DFT results

When monoclinic SnCdO2 (Pm, no. 6) (at 1.5 GPa) is calculated with r²SCAN, the calculated VBM–CBM gap is 0.25 eV.
When trigonal In3GaN4 (P3m1, no. 156) is calculated with GFN1-xTB (tight binding), the average volume per atom is 16.1 Å^3/atom.
When trigonal Al3P2As (P3m1, no. 156) is calculated with MACE-MPA-0+D3(BJ) (machine-learned potential), the formation energy per atom is -0.53 eV/atom.
We ran GGA-PBEsol on a sheet of GeO and found that its ionization potential is 5.59 eV.
When fcc Fe (Fm-3m) is calculated with revPBE (remark: not the ground state; doubtful: it includes the strain energy of another functional's geometry), the energy with respect to the hexagonal close-packed structure is 41.33 meV/atom.
We ran GGA-PBEsol on tetragonal GeSnSTe (P4/mmm, no. 123) and found that its average volume per atom is 25.1 Å^3/atom.
When orthorhombic Au2O3 (gold(III) oxide) (Fdd2, no. 43) (+1.6% uniaxial strain along [001]) is calculated with GGA-PBEsol, the average volume per atom is 13.2 Å^3/atom. When unstrained Au2O3 (Fdd2) is measured, the volume is 12.95 Å³/atom (diffraction).
When hexagonal Ti6AlSiC4 (P-6m2, no. 187) (-2.25% biaxial strain in the (0001) plane) is calculated with vdW-DF-C09, the calculated VBM–CBM gap is 0.00 eV.
When high quartz (silica) is calculated with PBE+D3(BJ) (remark: doubtful: it includes the strain energy of another functional's geometry), the total-energy difference E − E_P43212 is -10.44 meV/atom.
When cubic WRu3 (Pm-3m, no. 221) (on the lattice of NbRu3) is calculated with PET-OMat-S (machine-learned potential), the incompressibility is 257 GPa.
When rhombohedral B6N5As (R32, no. 155) is calculated with TPSS, the calculated minimum direct band gap is 1.741 eV.
When cubic Rb4SeS4 (P-43m, no. 215) is calculated with GGA-PBE, the average volume per atom is 35.3 Å^3/atom.